Calculated properties

Task: estimate the LDA result for barium bismuth iodide (Ba₂BiI) (P4/mmm, #123).
Answer: N(E) within ~0.2 eV of E_F 0.219 states/eV per atom and mean Fermi velocity ⟨v_F⟩ 3.446 10⁵ m/s

In experiments on NbCo2 (Fd-3m), the Young's modulus is 290 GPa (nanoindentation).
Task: estimate the PBEsol result for NbCo2 (C2/m).
Answer: N(E) within ~0.2 eV of E_F 0.914 states/eV per atom, spin polarisation near the Fermi level -8.21 %, modulus of rigidity (Hill average) 96.99 GPa, E_VRH 256.7 GPa, maximum atom-resolved spin moment 0.161 μB and polycrystalline Poisson's ratio ν (Hill average) 0.324

Task: estimate the LDA result for Ge₂Nb₂SiTi₃Zr (Amm2, #38) (+1.2% biaxial strain in the (010) plane).
Answer: N(E) within ~0.2 eV of E_F 0.363 states/eV per atom

Task: estimate the rMS-RPBEl result for intermetallic WRuCo₄ (F4̄3m, #216).
Answer: N(E) within ~0.2 eV of E_F 1.099 states/eV per atom, spin polarisation near the Fermi level -46.46 % and maximum atom-resolved spin moment 1.690 μB

Q: What does r2SCAN-L give for NpPd2Si2 (I4/mmm) (+2.4% biaxial strain in the (110) plane) (remark: not the ground state)?
A: The N(E) within ~0.2 eV of E_F is 0.794 states/eV per atom, the spin polarisation near the Fermi level is 28.41 % and the maximum atom-resolved spin moment is 3.659 μB.

Q: What does LDA give for intermetallic Nb₃Cu₄ (I4/mmm, #139)?
A: The N(E) within ~0.2 eV of E_F is 0.666 states/eV per atom.

Q: What does AM05 give for ordered Mg₀.₅Zn₁.₅La (P4/mmm, #123) (+1.5% shear strain between [110] and [001])?
A: The N(E) within ~0.2 eV of E_F is 0.828 states/eV per atom.

Task: estimate the SCAN+rVV10 result for intermetallic W₈Pt (I4/mmm, #139).
Answer: N(E) within ~0.2 eV of E_F 0.730 states/eV per atom

Task: estimate the HSE06 result for Mg2Sc2Ti (I4/mmm) (+2.25% shear strain between [001] and [110]).
Answer: N(E) within ~0.2 eV of E_F 0.381 states/eV per atom

Q: What does r²SCAN give for Co2Pd2Cu3 (Imm2) (-1% uniaxial strain along [100])?
A: The N(E) within ~0.2 eV of E_F is 0.639 states/eV per atom, the spin polarisation near the Fermi level is -53.81 %, the maximum atom-resolved spin moment is 2.109 μB, the energy difference ΔE with respect to the unstrained lattice is 5.923 meV/atom and the uniaxial tensile stress (negative in compression) is -1.734 GPa.

Q: What does r²SCAN give for BaPd2Ga (R-3m) (-1.5% biaxial strain in the (0001) plane, other dimensions held)?
A: The N(E) within ~0.2 eV of E_F is 0.448 states/eV per atom, the mean Fermi velocity ⟨v_F⟩ is 5.327 10⁵ m/s, the energy difference ΔE with respect to the unstrained lattice is 5.916 meV/atom and the mean in-plane stress (negative in compression) is -2.532 GPa.

Task: estimate the r²SCAN result for intermetallic CoPd₅ (Cmmm, #65) (at 7.5 GPa) (remark: doubtful: the run may have ended in a false, metastable or unconverged electronic or spin state).
Answer: N(E) within ~0.2 eV of E_F 1.027 states/eV per atom, spin polarisation near the Fermi level -61.36 % and maximum atom-resolved spin moment 2.304 μB

Task: estimate the LDA result for rubidium titanium bromide (RbTiBr₃) (P6₃/mmc, #194).
Answer: N(E) within ~0.2 eV of E_F 0.559 states/eV per atom, spin polarisation near the Fermi level 74.48 % and maximum atom-resolved spin moment 1.087 μB

Task: estimate the r2SCAN-L result for CeCoGeH (P4/nmm, #129) (-2.4% biaxial strain in the (110) plane, other dimensions held) (remark: doubtful: the average over energy may be far from the value at the Fermi level itself, and can even change the other way).
Answer: N(E) within ~0.2 eV of E_F 1.008 states/eV per atom

Q: What does PBEsol give for V3WCN2 (Imm2) (-1.2% biaxial strain in the (010) plane)?
A: The N(E) within ~0.2 eV of E_F is 0.565 states/eV per atom, the energy difference ΔE with respect to the unstrained lattice is 7.340 meV/atom and the mean in-plane stress (negative in compression) is -10.14 GPa.

Q: What does r²SCAN give for Ru4NiAl5 (C2/m) (+3% uniaxial strain along [010], other dimensions held)?
A: The N(E) within ~0.2 eV of E_F is 0.446 states/eV per atom, the energy difference ΔE with respect to the unstrained lattice is 13.01 meV/atom and the uniaxial tensile stress (negative in compression) is 10.35 GPa.

Task: estimate the r2SCAN+rVV10 result for vanadium chromium boride (VCrB₂) (Amm2, #38) (on the lattice of TiVB2).
Answer: N(E) within ~0.2 eV of E_F 0.600 states/eV per atom and mean Fermi velocity ⟨v_F⟩ 3.150 10⁵ m/s

Task: estimate the OFR2 result for nickel silicide (Ni₃Si) (Pm3̄m, #221).
Answer: N(E) within ~0.2 eV of E_F 0.559 states/eV per atom and mean Fermi velocity ⟨v_F⟩ 1.526 10⁵ m/s

Task: estimate the MS-B86bl result for Fe3Mo (Pm-3n) (on the lattice of CrFe3) (remark: doubtful).
Answer: N(E) within ~0.2 eV of E_F 0.373 states/eV per atom, spin polarisation near the Fermi level -43.55 % and maximum atom-resolved spin moment 2.112 μB

Task: estimate the PBEsol result for intermetallic Mn₂FePtPd₂ (P4mm, #99) (-1.5% uniaxial strain along [110]) (remark: not the ground state).
Answer: N(E) within ~0.2 eV of E_F 0.613 states/eV per atom, spin polarisation near the Fermi level -44.88 %, maximum atom-resolved spin moment 3.771 μB, energy difference ΔE with respect to the unstrained lattice 1.403 meV/atom and uniaxial tensile stress (negative in compression) -1.973 GPa

Task: estimate the r²SCAN result for intermetallic TiRhCo₂ (P4/mmm, #123) (remark: doubtful: a missing or small moment may come from starting with too little spin, or none).
Answer: N(E) within ~0.2 eV of E_F 1.051 states/eV per atom, mean Fermi velocity ⟨v_F⟩ 2.984 10⁵ m/s, modulus of rigidity (Hill average) 123.8 GPa, E_VRH 316.8 GPa, stiffness matrix element C11 347.5 GPa and stiffness matrix element C12 198.1 GPa

Task: estimate the r²SCAN result for intermetallic LiCuAg₃Zn₄ (Imm2, #44) (+1.5% biaxial strain in the (010) plane, other dimensions held).
Answer: N(E) within ~0.2 eV of E_F 0.260 states/eV per atom, energy difference ΔE with respect to the unstrained lattice 4.215 meV/atom and mean in-plane stress (negative in compression) 2.969 GPa

Q: What does PBEsol give for Zr3Sn (P63/mmc)?
A: The N(E) within ~0.2 eV of E_F is 0.836 states/eV per atom.

Task: estimate the r2SCAN+SOC result for intermetallic Co₄NiCu (P6̄, #174).
Answer: N(E) within ~0.2 eV of E_F 0.771 states/eV per atom, maximum atom-resolved spin moment 1.896 μB and magnitude of the largest atomic orbital magnetic moment 0.071 μB

Q: What does PBEsol give for BaZrPd2Sb2 (P-3m1) (+1.5% biaxial strain in the (0001) plane)?
A: The N(E) within ~0.2 eV of E_F is 0.583 states/eV per atom, the energy difference ΔE with respect to the unstrained lattice is 6.230 meV/atom and the mean in-plane stress (negative in compression) is 2.535 GPa.

Q: What does PBEsol give for monoclinic NbTe₂ (-0.5% biaxial strain in the (100) plane)?
A: The N(E) within ~0.2 eV of E_F is 0.414 states/eV per atom, the energy difference ΔE with respect to the unstrained lattice is 0.471 meV/atom and the mean in-plane stress (negative in compression) is -0.415 GPa.

Task: estimate the WC result for VSe (P63/mmc) (+2.4% biaxial strain in the (10-10) plane) (remark: not the ground state).
Answer: N(E) within ~0.2 eV of E_F 0.994 states/eV per atom, mean Fermi velocity ⟨v_F⟩ 2.129 10⁵ m/s, spin polarisation near the Fermi level 59.36 % and maximum atom-resolved spin moment 2.309 μB

Task: estimate the LDA result for TaTiCo3Cu (R3m).
Answer: N(E) within ~0.2 eV of E_F 1.263 states/eV per atom

Task: estimate the r²SCAN result for LaOSe₂Te (P4/nmm, #129) (+1.5% biaxial strain in the (001) plane).
Answer: N(E) within ~0.2 eV of E_F 0.164 states/eV per atom and mean in-plane stress (negative in compression) 2.452 GPa

Q: What does r²SCAN give for intermetallic IrPtAg₃Al₅ (P4mm, #99) (on the lattice of IrPtNi3Al5)?
A: The N(E) within ~0.2 eV of E_F is 0.281 states/eV per atom.

Q: What does BEEF-vdW give for intermetallic VCd₃ (Pm3̄m, #221) (-1% uniaxial strain along [110]) (remark: not the ground state)?
A: The N(E) within ~0.2 eV of E_F is 0.808 states/eV per atom, the mean Fermi velocity ⟨v_F⟩ is 4.077 10⁵ m/s, the spin polarisation near the Fermi level is 28.69 %, the maximum atom-resolved spin moment is 2.651 μB, the energy difference ΔE with respect to the unstrained lattice is 0.411 meV/atom and the uniaxial tensile stress (negative in compression) is -0.649 GPa.

Q: What does LAK give for intermetallic NbCo₂Ag (Fm3̄m, #225)?
A: The N(E) within ~0.2 eV of E_F is 0.430 states/eV per atom and the mean Fermi velocity ⟨v_F⟩ is 2.738 10⁵ m/s.